{"formula": "GaGeSiP", "sg": "R3m", "xc": "r²SCAN", "modulus of rigidity (G) [GPa]": 60, "modulus of elasticity in tension [GPa]": 146}
{"formula": "rhombohedral MoO3", "sg": "R3m", "xc": "HSE06", "theoretical E_g (direct) [eV]": 4.50, "observed": "MoO3 (orthorhombic alpha-MoO3, Pnma): smallest direct gap 3.2 eV (nanostructure, diffuse reflectance spectroscopy)"}
{"formula": "orthorhombic Al5Ge3", "sg": "Cmcm", "xc": "r²SCAN", "theoretical E_gap [eV]": 0.0}
{"formula": "trigonal CoBO3", "sg": "P-31c", "xc": "r²SCAN", "volumetric mass density [g/cm^3]": 4.98, "formation energy with respect to competing phases [meV atom⁻¹]": 87, "cohesive energy [eV/atom]": 5.74}